First-principles data

compound; space group; system; functional; remark; result; experiment
KB3H8; P21/m; Al substituting for B (4-fold site), 1 in 12; ωB97X; -; "theoretical widest gap near the Fermi level 11.81 eV; theoretical gap between filled and empty levels 11.81 eV"; -
SrAgCrSe3; P21/m; -; HSE12s; -; "theoretical widest gap near the Fermi level 0.928 eV; theoretical gap between filled and empty levels 0.928 eV; largest spin moment on one atom 3.277 μB"; -
MgAl2O4; Cmcm; As dopant on an O site (AsO) (next to 4 Al), 1 in 40; r²SCAN+D3(BJ)-ATM; -; "theoretical widest gap near the Fermi level 2.785 eV; theoretical gap between filled and empty levels 1.512 eV"; -
hexagonal LiO; P6_3/mmc; Au dopant on a Li site (AuLi) (site 2 of 2), 25% Au; HSE03; -; "theoretical widest gap near the Fermi level 2.047 eV; theoretical gap between filled and empty levels 2.047 eV"; undoped LiO (P63/mmc): optical gap 3.0 eV (powder, 295 K, UV/Vis diffuse reflectance)
LiHSe; Cc; neutral Li-site vacancy (VLi), 72-atom cell; hybrid DFT (HSE06); doubtful: the k-mesh, or the interpolation on it, may be too coarse; theoretical widest gap near the Fermi level 3.509 eV; -
ZrSnS4; -; neutral antisite Sn on the Zr sublattice (SnZr) in a sheet, 36-atom cell; hybrid DFT (HSE06); -; "theoretical widest gap near the Fermi level 1.988 eV; theoretical gap between filled and empty levels 1.988 eV"; -
GaAl4P4As; R3m; neutral antisite Ga on the As sublattice (GaAs), 70-atom cell; r²SCAN+D3(BJ)-ATM; -; "theoretical widest gap near the Fermi level 0.405 eV; theoretical gap between filled and empty levels 0.347 eV"; -
3R β-CuCNS; -; -; PBEsol0; -; "theoretical widest gap near the Fermi level 4.096 eV; theoretical gap between filled and empty levels 4.096 eV"; band gap 3.6 eV (beta, hexagonal (rhombohedral), powder, UV-visible absorption)
MgZn6O7; Cm; neutral O-site vacancy (VO) (site 7 of 7), 28-atom cell; hybrid DFT (HSE06); -; "theoretical widest gap near the Fermi level 2.440 eV; theoretical gap between filled and empty levels 2.440 eV"; -
RbMgBi; P4/nmm; Sb dopant on a Bi site (SbBi), 1 in 8; evGW0@PBEsol; -; "theoretical widest gap near the Fermi level 0.827 eV; theoretical gap between filled and empty levels 0.827 eV"; -
orthorhombic MgSiN2; -; Be dopant on a Si site (BeSi), 1 in 8; DD-r²SCANH; -; "theoretical widest gap near the Fermi level 3.864 eV; theoretical gap between filled and empty levels 1.805 eV; net spin moment of the cell 2 μB; largest spin moment on one atom 0.482 μB"; undoped MgSiN2 (Pna21): band gap 5.6 eV (X-ray emission and absorption)
InAl3P2As2; P-4m2; neutral antisite As on the P sublattice (AsP), 32-atom cell; hybrid DFT (HSE06); -; "theoretical widest gap near the Fermi level 1.932 eV; theoretical gap between filled and empty levels 1.932 eV"; -
AuPSe4; P-1; -; optB88-vdW; -; "theoretical widest gap near the Fermi level 0.812 eV; theoretical gap between filled and empty levels 0.812 eV"; -
YFe2O4; P2/m; Ga substituting for Fe, 1 in 8; BEEF-vdW; doubtful: the moment doesn't fit the electron count, so bands are partly filled on this k-mesh; "theoretical widest gap near the Fermi level 0.324 eV; theoretical gap between filled and empty levels 0.000 eV"; -
Mg2Pb3S5; C2/m; Na substituting for Mg, 1 in 6; DFT (LDA); -; "theoretical widest gap near the Fermi level 0.493 eV; theoretical gap between filled and empty levels 0.000 eV"; -
HgGaTeI; -; Ge dopant on a Ga site (GeGa) in a sheet, 1 in 9; HISS; -; "theoretical widest gap near the Fermi level 1.236 eV; largest spin moment on one atom 0.138 μB"; -